DFT results

1. As$_{2}$GaIn$_{2}$Sb (Imm2), (100) surface, 4.3 Å thick: HSE03 electron affinity 3.4 eV
2. WMo2S6 (Cm): PET-OMAD-S+D3(BJ) (machine-learned potential) volume 16 Å³/atom
3. rock-salt CaO, (001) surface, 11.9 Å thick: PBE+D3(BJ) surface energy 1.1 J/m2 [experimental value: CaO (Fm-3m): mean surface energy = 1.31 J/m² (heat of solution)]
4. InGaAlP3 (Cm): DFT-PBE theoretical band gap 1.5 eV
5. Al$_{2}$AsGa$_{2}$NP$_{2}$ (Cm): DFT (LDA) (remark: doubtful: it includes the strain energy of another functional's geometry) formation energy -0.5 eV/atom
6. cubic GaMn$_{3}$ (Fm$\bar{3}$m), (110) surface, 4.0 Å thick: DFT-PBEsol (remark: not the ground state; doubtful) mean distance to the nearest neighbour 2.318 Å, distance between the film's outermost nuclei 2.889 Å, shortest distance between two atoms 2.243 Å
7. Hg$_{4}$SeTe$_{3}$ (P$\bar{4}$3m): DFT-PBE (remark: doubtful) shear modulus (Hill average) 10.41 GPa, Young's modulus (Hill average) 28.39 GPa, Poisson's ratio (Hill average) 0.363, longitudinal speed of sound in a polycrystal 2.559 km/s, transverse speed of sound in a polycrystal 1.185 km/s, elastic Debye temperature 121.0 K
8. CaPd2Ge2 (I4/mmm): DFT-r2SCAN volume 19 Å³/atom
9. CoFe, (100) slab, around 8 Å in thickness: DFT-r2SCAN work function 3.8 eV
10. wurtzite AlN (P6$_{3}$mc): MACE-MPA-0 (machine-learned potential) volume 11 Å³/atom [experimental value: volume = 10.43 Å³/atom (diffraction)]
11. Heusler Co$_{2}$SiV, (110) surface, 8.0 Å thick: RPBE magnetic moment 0.3 μB/atom
12. AgAlCl$_{4}$ (C2/m), free-standing 2D crystal, 1-layer: DFT (LDA) electron affinity 3.4 eV
13. ramsdellite MnO2 (Pnma), (100) surface, 4.5 Å film: PBE+U (remark: not the ground state; doubtful: it includes the strain energy of another functional's geometry) surface energy 1.1 J/m2
14. AsMg$_{6}$Sb$_{3}$ (R$\bar{3}$m): DFT-r2SCAN density 3.546 g/cm³, mean distance to the nearest neighbour 2.737 Å, lattice constant a 9.066 Å, lattice constant c 11.57 Å, mean distance from As to its 6 nearest neighbours 2.695 Å, mean distance from Sb to its 6 nearest neighbours 2.858 Å
15. SSeZr (P3m1), free-standing 2D crystal, 1-layer: PBE+D3(BJ) theoretical smallest direct gap 1.235 eV
16. TaNb2CN2 (Immm), (001) surface, 9.5 Å film: rev-vdW-DF2 (remark: doubtful) density of states within about 0.2 eV of the Fermi level 0.558 states/eV per atom
17. Ge$_{3}$Sn (P$\bar{3}$m1), indium replacing tin, 1/8 substitution: DFT (LDA) theoretical gap between filled and empty levels 0.000 eV
18. MoN$_{2}$W (P6$_{3}$/mmc): SCAN density of states within about 0.4 eV of the Fermi level 0.384 states/eV per atom
19. AgCu$_{6}$ (C2/m), (001) surface, 5.7 Å thick: DFT (LDA) (remark: doubtful: it includes the strain energy of another functional's geometry) surface energy 2.6 J/m2
20. C$_{2}$SiTa (P3m1), arsenic replacing carbon (site 1 of 6), 1/24 substitution: AM05 density of states within about 0.4 eV of the Fermi level 0.171 states/eV per atom
21. Cd$_{3}$Mg$_{2}$Te$_{6}$Zn (P2), gallium replacing cadmium (site 1 of 2), 1/6 substitution: DFT-PBE theoretical widest gap near the Fermi level 0.721 eV, theoretical gap between filled and empty levels 0.000 eV
22. Co$_{3}$NiSi$_{4}$ (R3), neutral vacancy on the nickel sublattice, supercell size: 32 atoms, reference: pure elements: DFT-r2SCAN (remark: doubtful: it includes the strain energy of another functional's geometry) formation energy 1.2 eV
23. fct FePt, (110) surface, 9.5 Å thick: SevenNet-0 (machine-learned potential) surface energy 1.5 J/m2
24. zinc-blende MgSe (F-43m), I substituting for Se, 1 in 16: DFT-PBEsol lattice constant a 5.994 Å, mean distance from the doped site to its 4 nearest neighbours 2.982 Å, change in volume per atom 2.954 %
25. Co$_{2}$Ge$_{3}$Hf$_{3}$ (Cmcm), (001) surface, 6.6 Å thick: DFT-PBE density of states within about 0.2 eV of the Fermi level 0.975 states/eV per atom
26. MoNiSi, (110) slab, film thickness ~10 Å, plane indexed on the ordered lattice, Nb replacing the outermost Mo atoms: PW91 theoretical band gap 0.0 eV
27. chalcopyrite As$_{2}$MgSi (I$\bar{4}$2d): SevenNet-0 (machine-learned potential) volume 24 Å³/atom
28. GeSi (Iba2), (100) surface, 13.5 Å thick hydrogen-passivated film: MACE-MPA-0 (machine-learned potential) surface energy relative to the bulk and H2 molecules 0.090 J/m²
29. SiTi (Cmmm), (010) surface, 16.5 Å thick: PW91 density of states within about 0.2 eV of the Fermi level 0.643 states/eV per atom
30. hexagonal GaN, carbon replacing nitrogen, doped at 1 in 18, biaxially strained by -0.75% in the (0001) plane: DFT (LDA) theoretical widest gap near the Fermi level 1.920 eV, theoretical gap between filled and empty levels 0.000 eV [experimental value: undoped GaN (P63mc): band gap = 3.4 eV (bulk)]
31. Mo$_{3}$NbS$_{4}$Se$_{4}$ (P3m1), bromine replacing selenium (site 1 of 4), 1/12 substitution: PBE+D3(BJ) substitution energy 0.6 eV
32. Sb$_{4}$SeTe$_{5}$ (P2/m): PET-OMat-S+D3(BJ) (machine-learned potential) shear modulus (Hill average) 15.40 GPa, Young's modulus (Hill average) 39.12 GPa, Poisson's ratio (Hill average) 0.270